{"formula": "Ba2TiRuO6", "sg": "C2/m, monoclinic", "xc": "MACE-MPA-0 (machine-learned potential)", "V/N [Å3/atom]": 14}
{"formula": "MnFe4Pd2Ni3", "sg": "P4mm, tetragonal", "case": "uniaxial strain ε = +0.75% along [100]", "xc": "DFT (PBE)", "V/N [Å3/atom]": 13}
{"formula": "PdPtNi2", "sg": "Pmm2, orthorhombic", "xc": "EAM (force field)", "V/N [Å3/atom]": 13}
{"formula": "α-Ti", "xc": "DFT (r2SCAN)", "V/N [Å3/atom]": 17, "experimental value": "volume = 17.66 Å³/atom (diffraction)"}